HSE06+D3 run on ScSb3Se4TeS [Pm] finished: calculated minimum direct energy gap = 1.036 eV
rVV10 run on krypton (Kr) [Fm-3m, cubic], external pressure of 8 GPa finished: calculated minimum direct energy gap = 7.425 eV [expt.: Kr (solid, Fm-3m) at ambient pressure: band gap 11.7 eV (from Wannier series limit, n=2 and 3 lines, optical exciton series)]
HSE06 run on lead metaborate (PbB2O4) [Cccm, orthorhombic] finished: calculated minimum direct energy gap = 3.693 eV, median of the optical transition energies = 9.765 eV
SCAN0 run on magnesium metagermanate (MgGeO3) [P2_1/m, monoclinic], ε_[010] = -1.5%, uniaxial finished: calculated minimum direct energy gap = 6.542 eV [expt.: unstrained MgGeO3 (Pbca): optical gap 5.68 eV (polycrystal, 295 K, diffuse reflectance)]
LDA (VWN) run on LiNbO2 [P63/mmc] finished: calculated minimum direct energy gap = 1.657 eV
HSE06 run on Ag3Br7Hf [Cm, monoclinic] finished: calculated minimum direct energy gap = 3.644 eV
rVV10 run on B4 magnesium selenide finished: calculated minimum direct energy gap = 2.491 eV [expt.: MgSe (zinc blende, F-43m): band gap 4.05 eV (300 K)]
vdW-DF3-opt2 run on CGa4I6O [R3m, rhombohedral], external pressure of 1 GPa finished: calculated minimum direct energy gap = 1.133 eV
mBJ run on calcium arsenide (Ca3As2) [P6_3/mmc, hexagonal] finished: calculated minimum direct energy gap = 2.247 eV
HSE06 run on O10Pb3Sr4 [I4/mmm, tetragonal], keeping the Sr4Sn3O10 lattice finished: calculated minimum direct energy gap = 2.666 eV
SCAN run on W2MoSe4Te2 [P3m1], +1.5% biaxial strain in the (0001) plane finished: calculated minimum direct energy gap = 0.767 eV
HSE06+D3(BJ) run on Hf3PtSe8 [P-3m1, trigonal] finished: calculated minimum direct energy gap = 1.710 eV
TPSSh run on Cd3ZnS3Te [P3m1], at 4 GPa finished: calculated minimum direct energy gap = 0.574 eV
r²SCAN0 run on sulfur (S) [P3_221, trigonal], external pressure of 1.5 GPa finished: calculated minimum direct energy gap = 4.098 eV
evGW0@r²SCAN run on Cd6S5Te [R3, rhombohedral], ε_[1-100] = +1%, uniaxial finished: calculated minimum direct energy gap = 1.992 eV
GAM run on C26H34N4 [P-1, triclinic], external pressure of 3 GPa finished: calculated minimum direct energy gap = 1.570 eV